DFT results

an optimally tuned hybrid (PBE-based) predicts that delta-AlO(OH) in Pmn21, #31 has a calculated energy difference ΔEg between the smallest direct and fundamental band gaps using the optimally tuned (OT) hybrid of 0.00 eV, a tuned fraction of short-range exact exchange of 35.0 % and a spatial spread of the Wannier orbital on which the hybrid functional is tuned of 0.88 Å².

r2SCANh predicts that BaThO3 in Imma, #74 has a net spin moment of 0.00 μ_B/atom.

r2SCAN+rVV10 predicts that CsAsF6 in R-3, #148 has an E_form of -2.71 eV/atom.

r2SCAN+U gives NaVO3 in Cmcm, #63 a volume per atom of 14.6 Å^3/atom. Experimentally, NaVO3 (Cc) has a volume of 13.74 Å³/atom (diffraction).

r²SCAN gives Cr2VO4(AsO4) in Amm2, #38 a net spin moment of 0.00 μ_B/atom.

r²SCAN predicts that K5Mo3Re8O31 in Amm2, #38 has a volume per atom of 12.3 Å^3/atom.

r2SCAN+U predicts that Cs5Co2O6(O2) in Immm, #71 has an E_form of -1.20 eV/atom.

r²SCAN predicts that Ca3La2GeSb3 in P63/mcm has a ρ_calc of 4.85 g/cm^3, a cohesive energy per atom of 3.88 eV/atom and a D(EF) of 0.664 per eV per atom.

r2SCAN+rVV10 predicts that FeNb2S4 in Pc, #7 has an E_form of -1.13 eV/atom.

HSE predicts that Cs2MgI4 in Fd-3m, #227 has a calculated bandgap of 4.15 eV.

r²SCAN predicts that BaPa2O6 in R-3m, #166 has a volume per atom of 15.0 Å^3/atom.

r2SCAN+rVV10 gives CaMoO3(SeO3) in P21, #4 a net spin moment of 0.00 μ_B/atom.